First-principles data

BAs (F$\bar{4}$3m), in the BP lattice
functional: GW (G0W0@PBE)
calculated E$_g$: 1.61 eV
observed: unstrained BAs (cubic, F-43m): band gap = 1.81 eV

TaSbO$_5$ (Cmmm)
functional: PBE0@PBE
calculated E$_g$: 3.37 eV

SrPbRu$_2$O$_6$ (I$\bar{4}$2m), biaxially strained by +0.5% in the (110) plane
functional: optB88-vdW
calculated E$_g$: 0.00 eV

Ge$_2$ZnO$_3$ (C2/m)
functional: HSE06@PBE
calculated E$_g$: 2.85 eV

InGaS3 (R3c)
functional: revPBE+D3(BJ)
calculated E$_g$: 0.15 eV
observed: InGaS3 (P61): band gap = 2.73 eV (imaging spectroscopic ellipsometry)

ilmenite CdTiO$_3$, +2% (0001) biaxial strain, out-of-plane dimension fixed
functional: LDA
calculated E$_g$: 2.92 eV
observed: CdTiO3 (R-3): band gap = 3.98 eV (film, 125.07 nm, UV-Vis transmission)

MoSeTe (P-6m2), -1.5% biaxial strain in the (0001) plane
functional: HSE06@PBE
calculated E$_g$: 1.11 eV

La$_2$AlAs$_3$ (P$\bar{6}$m2), at 1 GPa
functional: PBE+D3(BJ)
calculated E$_g$: 0.00 eV

GaB$_3$N$_3$As (Cm), at 4 GPa
functional: LDA
calculated E$_g$: 0.34 eV

BaCaVO$_4$ (I4mm)
functional: r2SCAN
calculated E$_g$: 0.00 eV

cubic double perovskite Ba$_2$YNbO$_6$
functional: LDA
calculated E$_g$: 2.79 eV
observed: band gap = 3.8 eV (powder, diffuse reflectance)

LiRh (P$\bar{6}$m2), -3% (0001) biaxial strain, out-of-plane dimension fixed
functional: PBEsol
calculated E$_g$: 0.00 eV
observed: unstrained LiRh (P-6m2): band gap = 0 eV (a metal, no gap)

Ge$_3$Br$_2$I$_4$ (P$\bar{3}$m1), biaxially strained by +2% in the (0001) plane
functional: GW (G0W0@PBEsol)
calculated E$_g$: 2.09 eV

Be$_5$Pd (F$\bar{4}$3m)
functional: r²SCAN+rVV10
calculated E$_g$: 0.00 eV

Li$_4$SrSe$_2$Br$_2$ (P4/mmm), +1.5% [110] uniaxial strain
functional: PBE
calculated E$_g$: 2.71 eV

HfZr$_2$SnO$_8$ (Amm2), shear strain of +6.75% between the [001] and [100] directions
functional: SCAN
calculated E$_g$: 3.54 eV

Ge3ZrSn2O9 (Cmmm)
functional: r²SCAN+rVV10
calculated E$_g$: 1.96 eV

Mo$_2$S$_3$Se, 2D form, isotropic in-plane strain of +0.5%
functional: PBEsol
calculated E$_g$: 1.68 eV

InScO3 (P3m1), -2.4% biaxial strain in the (11-20) plane
functional: r2SCAN
calculated E$_g$: 2.79 eV

sapphire (Al$_2$O$_3$)
functional: optB88-vdW
calculated E$_g$: 5.83 eV
observed: band gap = 9.0 eV

ScTeCl, sheet, +3.6% uniaxial strain in its plane, at right angles to a shortest lattice vector, other dimensions held
functional: HSE06
calculated E$_g$: 3.03 eV

Cs$_3$RbClI$_3$ (R$\bar{3}$m), biaxially strained by +2% in the (10$\bar{1}$0) plane
functional: r2SCAN
calculated E$_g$: 4.35 eV

Ca2ZrPbO6 (P4/mmm)
functional: HSE06@PBE
calculated E$_g$: 3.45 eV

GeSi$_5$N$_8$ (Pm), +3% axial strain along [010] at fixed cross-section
functional: HSE06@PBE
calculated E$_g$: 4.91 eV

InAlN2 (R-3m)
functional: GLLB-SC
calculated E$_g$: 3.17 eV
observed: Al0.5In0.5N (alloy, wurtzite, P63mc): optical gap = 2.56 eV (film, sputtered on sapphire, degenerate n-type 10^20-10^21 cm-3, Burstein-Moss shifted)

spinel TiS$_2$
functional: PBE+D3(BJ)
calculated E$_g$: 0.00 eV
observed: TiS2 (C6, P-3m1): optical gap = 0.7 eV (298 K, Ti1+xS2, x near 0)

Sr2TiSnO6 (P4mm), +2.25% biaxial strain in the (001) plane
functional: RPBE
calculated E$_g$: 2.98 eV

Sr3SO6 (Cmcm), at 2 GPa
functional: HSE06@PBE
calculated E$_g$: 3.49 eV

CuPt-type InGaAs$_2$, biaxially strained by +1.6% in the (0001) plane
functional: PBE
remark: doubtful: the gap is so narrow that the bands may be crossed or inverted
calculated E$_g$: 0.02 eV
observed: unstrained Ga0.5In0.5As (alloy, F-43m): band gap = 0.81 eV

MnZn$_2$Te$_3$ (Cm)
functional: PBE
calculated E$_g$: 1.22 eV

InGaN$_2$ (P3m1)
functional: GW (G0W0@PBE)
calculated E$_g$: 0.87 eV
observed: In0.5Ga0.5N (alloy, wurtzite, P63mc): band gap = 1.75 eV (film, 295 K, optical absorption)

antiperovskite Sr3SnO (Pm-3m), -3% uniaxial strain along [110], other dimensions held
functional: PBE+D3(BJ)
calculated E$_g$: 0.00 eV